Computed values

With r2SCAN meta-GGA, we obtain for Ba2Sc4ZrTiO12 (Pm) a calculated energy gap of 2.94 eV.

With PBE+D3, we obtain for rhombohedral Pb$_2$CGe (R3m) a calculated energy gap of 0.00 eV.

With r2SCAN meta-GGA, we obtain for hexagonal Sn$_3$Sb$_4$ (P6$_3$/m) a calculated energy gap of 0.00 eV.

With TASK, we obtain for orthorhombic Ga$_2$AlN$_3$ (Immm) a calculated energy gap of 2.66 eV. As measured, Ga2AlN3 (alloy, P63mc) has a band gap of 4.09 eV (film, photoluminescence peak).